First-principles data

BaLa3Sb2Te2 (space group P4/mmm); r2SCAN+rVV10; elastic shear modulus 29 GPa; elastic modulus 72 GPa
(21-30)-oriented CoAl3 surface (space group P63/mmc), spin-paired calculation; r2SCAN meta-GGA; WF 4.41 eV
MgNb7V7AsO32 (space group P1); r2SCAN+U; formation enthalpy -2.70 eV per atom
C15 HfZn2; r2SCAN meta-GGA; formation enthalpy -0.29 eV per atom
(111)-oriented PbHg5Cd12Se6S12 surface (space group Cm); r2SCAN+rVV10; surface formation energy 0.37 J/m^2
SrTa4O11 (space group P6322); HSE06 hybrid DFT; theoretical direct band gap 5.21 eV
Ag7MgBeAl7Te16 (space group P2); HSEsol; net magnetic moment μ 0.00 μB/atom
niobium(IV) selenide (space group P-62c), spin-paired calculation; r2SCAN+rVV10; ρ 6.04 g/cc; cohesive energy per atom 5.04 eV per atom; DOS at the Fermi level 0.697 per eV per atom [lab value: NbSe2 (P63/mmc): density = 6.25 g/cm³]
Ac4Mg3Ir2 (space group P2/m); r2SCAN+rVV10; atomic volume 32.7 Å3/atom
Sc2O2Te (space group I4/mmm); r2SCAN+rVV10; atomic volume 16.1 Å3/atom
NiAs-type aluminium arsenide; r2SCAN meta-GGA; elastic shear modulus 42 GPa; elastic modulus 110 GPa [lab value: AlAs (F-43m): shear modulus = 42.4 GPa, Young's modulus = 116 GPa]
PbZn(BO3)2 (space group P21/c); r2SCAN meta-GGA; formation enthalpy -1.91 eV per atom
(111)-oriented K3ScF6 surface (space group Ia-3); r2SCAN meta-GGA; surface formation energy 0.29 J/m^2
type-VIII clathrate elemental silicon; r2SCAN meta-GGA; elastic shear modulus 52 GPa; elastic modulus 129 GPa [lab value: Si (Fd-3m): shear modulus = 63.7 GPa (300 K), Young's modulus = 163 GPa]
BaYGe (space group Pnma); r2SCAN meta-GGA; maximum magnetic moment on an individual atom 0.24 Bohr magnetons; saturation magnetic polarisation Js 0.12 T; absolute DOS spin polarization at EF 53 %
(211)-oriented Sr11P6O2 surface (space group Ibam); r2SCAN meta-GGA (remark: perhaps lowered by a distortion); surface formation energy 0.70 J/m^2
(0001)-oriented TaPt9Sn2 surface (space group P-3m1); the study of adsorption in HSE06+D4 (starting from r2SCAN's structures); adsorption energy ΔE_H calculated with HSE06+D4 -0.47 eV; adsorption energy ΔE_S calculated with HSE06+D4 -1.23 eV; ΔE_H* − ΔE_S* at the HSE06-D4 level 0.75 eV
(010)-oriented Mn2Os3Si surface (space group Immm), slab: large; learned potential, on a structure that it relaxed and DFT didn't; N adsorption energy from a machine-learned potential (geometry optimized with that potential, not DFT) -1.05 eV; O adsorption energy from a machine-learned potential (geometry optimized with that potential, not DFT) -0.23 eV; ΔE_N* − ΔE_O* (ML potential, geometry relaxed by the same potential and not by DFT) -0.82 eV
LiHg32Be6MoSe40 (space group P-4); r2SCAN+rVV10; elastic shear modulus 15 GPa; elastic modulus 42 GPa
K2HgSe (space group Fm-3m); HSE06 hybrid DFT; theoretical Eg 2.49 eV
Ba3Ag2O5 (space group Cmcm); r2SCAN meta-GGA; net magnetic moment μ 0.00 μB/atom
Mg4Zn4P12ON24 (space group R3m); r2SCAN+rVV10; hole polaron level above the VBM 2.25 eV; hole self-trapping energy 1.07 eV
MnCoNiGe (space group P42/mmc); r2SCAN meta-GGA; net magnetic moment μ 1.36 μB/atom [lab value: MnCoNiGe (alloy, Fm-3m): saturation moment per atom = 1.025 μB (5 K, magnetisation isotherm to 50 kOe)]
BaInI3 (space group P63/m); HSE06 hybrid DFT; theoretical Eg 1.34 eV
K6Ir2O9 (space group Pmmn), neutral O vacancy; r2SCAN meta-GGA; change in net magnetic moment per vacancy 0.00 Bohr magnetons
chromium(III) tetraphosphate (space group P21/c); r2SCAN+U; theoretical Eg 3.15 eV
LuSI (space group Pmmn), phosphorus-for-sulfur substitution; the study of a defect (r2SCAN+rVV10, along one configuration coordinate) (remark: relaxed again to a c axis 11% shorter than its try's); room-temperature spectral width of the acceptor emission 0.40 eV; total Huang-Rhys (HR) factor of the defect centre 29.4
2H-tantalum disulphide; r2SCAN+rVV10; maximum magnetic moment on an individual atom 0.32 Bohr magnetons; saturation magnetic polarisation Js 0.00 T; energy by which FM order is favored over the best competing order -30 meV per magnetic atom
La2CrRuO6 (space group P21/c); r2SCAN meta-GGA; net magnetic moment μ 0.20 μB/atom
Ni31MnO32 (space group Immm); r2SCAN+U; ρ 6.73 g/cc; energy above the lowest-energy combination of other phases 2 meV/atom
Zr4Pd3CuPb4 (space group P-43m); r2SCAN meta-GGA; elastic shear modulus 52 GPa; elastic modulus 135 GPa
Al8V7O25(BO3) (space group P1); HSE06 hybrid DFT (remark: the magnetic order is undecided); maximum magnetic moment on an individual atom 0.73 Bohr magnetons; saturation magnetic polarisation Js 0.14 T; energy by which FM order is favored over the best competing order 0.0 meV per magnetic atom